TaMn2 in P63/mmc was studied in CHGNet 0.3.0 (machine-learned potential), where its volume equals 13.1 Å³ per atom. When it is measured, the volume is 13.26 Å³/atom (diffraction).